Simulation summary

Fe₂Pt₂Co₃ [#139] (+3% biaxial strain in the (100) plane) was studied in DFT (PBE), where its DOS near E_F (about ±0.2 eV) equals 1.074 states/eV per atom, its spin polarization around the Fermi energy equals -67.02 %, its largest single-site spin moment (m_max) equals 2.823 μ_B and its mean in-plane stress σ_∥ (positive = tensile) equals 10.18 GPa.

Se (selenium) [#221] was studied in r2SCAN+D4, where its volume per atom equals 22 Å3/atom. As measured, Se (P21/c) has a volume of 29.81 Å³/atom (299 K, diffraction).